DFT-PBEsol run on TiLaKO4 in P4/nmm, no. 129 finished: lattice constant a = 3.819 Å, lattice constant c = 13.42 Å, density = 4.921 g/cm³, mean distance to the nearest neighbour = 2.110 Å; vs experiment: a = 3.841, c = 13.47 Å (298 K, diffraction)
PET-OMat-S (machine-learned potential) run on ZnGeN2 in P3m1, no. 156 finished: bulk modulus = 142 GPa